Ni₃Co₃MoW (P3m1), 2 + 2 superlattice by DFT (PBE) -> density 11.21 g/cm³, mean distance to the nearest neighbour 2.511 Å, lattice constant a 5.106 Å, lattice constant c 8.300 Å, mean distance from Co to its 12 nearest neighbours 2.536 Å, mean distance from Ni to its 12 nearest neighbours 2.559 Å
rock-salt AlAs (Fm3̄m) by DFT (PBE) -> density 4.532 g/cm³, mean distance to the nearest neighbour 2.653 Å, lattice constant a 5.305 Å, mean distance from As to its 6 nearest neighbours 2.653 Å [lab value: AlAs (cubic, F-43m): density 3.76 g/cm³ (300 K)]
IrCo (P6̄m2), 1 + 1 superlattice by DFT (PBEsol) (remark: not the ground state) -> density 16.72 g/cm³, mean distance to the nearest neighbour 2.561 Å, lattice constant a 2.648 Å, lattice constant c 4.108 Å, mean distance from Co to its 12 nearest neighbours 2.604 Å, mean distance from Ir to its 12 nearest neighbours 2.604 Å
ordered ZnSe₀.₅S₀.₅ (P3m1), 2 + 2 superlattice by DFT (PBEsol) -> density 4.834 g/cm³, mean distance to the nearest neighbour 2.359 Å, lattice constant a 3.882 Å, lattice constant c 12.72 Å, mean distance from S to its 4 nearest neighbours 2.346 Å, mean distance from Se to its 4 nearest neighbours 2.416 Å
Pb₂CSn (P4̄m2) by DFT (PBEsol) -> density 8.624 g/cm³, mean distance to the nearest neighbour 2.513 Å, lattice constant a 3.582 Å, lattice constant c 8.180 Å, mean distance from C to its 4 nearest neighbours 2.274 Å
Pd by DFT (PBE) -> density 11.56 g/cm³, mean distance to the nearest neighbour 2.786 Å, lattice constant a 3.939 Å, mean distance from Pd to its 12 nearest neighbours 2.786 Å [lab value: density 11.97 g/cm³ (fcc, 293 K), a = 3.889 Å (powder, X-ray diffraction)]
HfPdCdZn (Pmmm) by DFT (PBEsol) -> density 11.15 g/cm³, mean distance to the nearest neighbour 2.793 Å, lattice constant a 3.290 Å, lattice constant b 4.515 Å, lattice constant c 4.639 Å, mean distance from Hf to its 12 nearest neighbours 2.958 Å
Ru4CuNi (P-3m1), 1 + 1 superlattice by DFT (PBEsol) -> density 11.40 g/cm³, mean distance to the nearest neighbour 2.592 Å, lattice constant a 2.640 Å, lattice constant c 12.70 Å, mean distance from Ni to its 12 nearest neighbours 2.618 Å, mean distance from Cu to its 12 nearest neighbours 2.646 Å